DFT results

[r2SCAN+rVV10] Sc2Co (space group I4/mcm): ρ = 4.44 g/cm³, E_compound − E_competing phases = 71 meV/atom, crystal binding energy relative to isolated atoms = 4.58 eV/atom, N(EF) = 0.96 per eV per atom
[r2SCAN+rVV10] NaAlPH (space group P6_3mc): κph,a (300 K, r2SCAN BTE) = 6.67 W m-1 K-1, b-axis lattice thermal conductivity at 300 K from the Boltzmann transport equation with r2SCAN = 6.67 W m-1 K-1, phonon thermal conductivity along the c axis at 300 K from r2SCAN Boltzmann transport calculations = 3.06 W m-1 K-1, Λ50 at 300 K (phonon BTE, r2SCAN) = 13.1 nm, average lattice thermal conductivity κL at 300 K without isotope scattering (Boltzmann transport equation, r2SCAN) = 5.47 W m-1 K-1, fractional four-phonon contribution to the inverse lifetime of heat-carrying phonons at 300 K from Boltzmann transport theory at the r2SCAN level = 30.6 %
[r2SCAN+rVV10] wurtz-stannite Cu2MgSiS4: cell volume per atom = 18 Å3/atom; vs lab value: volume 18.83 Å³/atom (293 K, diffraction)
[r2SCAN] VNiP (space group Pnma): K0 = 182 GPa
[HSE06] ferrous pseudobrookite (FeTi2O5): computed direct band gap = 1.83 eV
[r2SCAN] Pd2Ga (space group Pnma), (101) surface: work function Φ = 4.6 eV
[HSE06, with r2SCAN's spin-orbit correction] Zn2GeS4 (space group I-4), wavelength: 580, thickness: 500, diameter: 5, bias: 0, gap: HSE06, bands: semilocal: computed bandgap of the photodiode absorber = 3.08 eV
[r2SCAN] Sm2Si2O7 (space group P2_1/c): K0 = 115 GPa
[r2SCAN+rVV10] RbZnScTe3 (space group Cmcm): cell volume per atom = 32 Å3/atom
[r2SCAN] Y3Te2 (space group Pnma), (001) surface: surface energy = 0.8 J m⁻²
[r2SCAN] orthorhombic Ba2In2O5: shear modulus = 42 GPa, Young's modulus of elasticity = 111 GPa
[r2SCAN] GeAs3Se6 (space group R3): ratio of the two largest principal plasma energies (smaller/larger) = 1, solar absorptance of a flat surface = 66 %, −Re(ε)/Im(ε) at a wavelength of 1064 nm = 0.00, optical reflectivity at a wavelength of 1064 nm = 29 %, ΔR between polarizations at 1064 nm = 8 points
[r2SCAN] KSc2F7 (space group Cmmm): formation energy = -4.1 eV/atom
[r2SCAN] ScHf2N3 (space group P-3m1): K0 = 256 GPa
[AMSET without the carriers' screening of phonons (r2SCAN's bands fitted to HSE06's, with spin-orbit coupling)] orthorhombic AgInS2: polar optical phonon (POP) fraction of intrinsic hole scattering at 600 K = 89 %, p-type power factor anisotropy at 600 K (AMSET, best-axis peak over worst-axis value at the same doping) = 1.5, (S²σ)_max for hole doping along the highest-PF axis (AMSET, T = 600 K) = 9.3 μW/(cm K²), σ (p = 10¹⁹ cm⁻³, 600 K, AMSET) = 8 S/cm, μp from AMSET at 600 K and 10¹⁹ holes/cm³ = 5 cm²/(V s)
[r2SCAN] Cd2ZnS3 (space group Cmc21): ρ = 4.60 g/cm³, crystal binding energy relative to isolated atoms = 2.94 eV/atom